Calculated properties

* tetragonal Ca₂HfO₄ (I4/mmm, #139): r2SCAN meta-GGA hole mass (harmonic mean over directions) 1.404 m_e
* rhombohedral W₆Cu₇ (R-3m, #166): GGA-PBEsol lowest optical phonon at the zone centre (negative if imaginary) 86.89 cm⁻¹
* La3Ag3Bi4 (I-43d): HSE06 hybrid DFT calculated band gap 0.77 eV
* tetragonal Pt₅PdZn₄ (P4/mmm, #123): GGA-PBEsol formation energy -0.46 eV/atom
* triclinic C₈H₆I₄ (P-1, #2), at 3 gigapascals: r2SCAN+D3(BJ) volume 14.3 Å³/atom
* rhombohedral Ti₂Cr₂C₃N (R-3m, #166): r2SCAN meta-GGA lattice constant a 2.946 Å, lattice constant c 28.77 Å, density 5.751 g/cm³, mean distance to the nearest neighbour 2.057 Å
* tetragonal Hf₂Ir₂Co₂InPb (P-4m2, #115): BLYP net magnetic moment 0.00 μB/atom
* hexagonal Y₂TiCu₆ (P6/mmm, #191): GGA-PBEsol density of states within about 0.2 eV of the Fermi level 0.835 states/eV per atom
* Sr2ZrO2Se2 (I4/mmm): GGA-PBEsol formation energy -2.60 eV/atom
* tetragonal PtPdAuGa (P4mm, #99): GGA-PBEsol calculated band gap 0.00 eV
* triclinic C₁₆H₄Br₄N₄ (P-1, #2): HSE06+D3 calculated band gap 2.28 eV
* RuCu2 (P-3m1), on the lattice of NiCu2: HSE06 hybrid DFT calculated band gap 0.00 eV
* Fe6NiIrAl8 (I4/mmm): GGA-PBEsol (remark: doubtful) magnetocrystalline anisotropy (positive for an easy axis) -0.021 meV/atom, magnetocrystalline anisotropy per volume (positive for an easy axis) -0.284 MJ/m³
* tetragonal Ba₂ScTaO₆ (P4/mmm, #123), -0.5% axial strain in the [001] direction: r2SCAN meta-GGA volume 14.0 Å³/atom
* MgBeSe2 (P3m1): DFT-LDA formation energy -0.92 eV/atom
* Hf5IrIn4 (P4/mmm): PET-OMat-S (machine-learned potential) formation energy -0.31 eV/atom
* trigonal Co₂AgAl₃ (P3m1, #156): EAM (force field) volume 14.9 Å³/atom
* orthorhombic Co₁₀NiPtAl₄ (Imm2, #44): GGA-PBEsol lattice constant a 5.016 Å, lattice constant b 8.151 Å, lattice constant c 8.844 Å, density 8.735 g/cm³, mean distance to the nearest neighbour 2.439 Å, shortest distance from Ni to its first shell of neighbours 2.446 Å
* CaIn2Sb (P4/mmm), at 3 GPa: r2SCAN+rVV10+SOC density of states within about 0.2 eV of the Fermi level 0.397 states/eV per atom
* triclinic MgCdZnSe₂S (P1, #1), P1 atomic arrangement with 56% mixed pairs: mTASK calculated band gap 3.41 eV
* monoclinic Ba₂Mn₂Rh₂As₃P (C2, #5), at 4.5 gigapascals: r2SCAN meta-GGA longest distance from Rh to its first shell of neighbours 2.373 Å, change in volume -4.876 %
* rhombohedral PbSrSTe (R3m, #160): PET-MAD-S 1.6+D3(BJ) (machine-learned potential) shear modulus (Hill average) 25.59 GPa, Young's modulus (Hill average) 64.41 GPa, elastic constant C11 76.57 GPa, elastic constant C12 25.79 GPa, elastic constant C13 32.55 GPa, elastic constant C33 65.73 GPa
* trigonal Ga₅Al₃Te₃Se₅ (P3m1, #156), shear strain of +1.2% between the [11-20] and [1-100] directions: r2SCAN+D3(BJ) calculated smallest direct gap 0.851 eV
* hexagonal diamond silicon: r2SCAN meta-GGA volume 20.1 Å³/atom; vs expt.: Si (Fd-3m): volume = 20.02 Å³/atom (diffraction)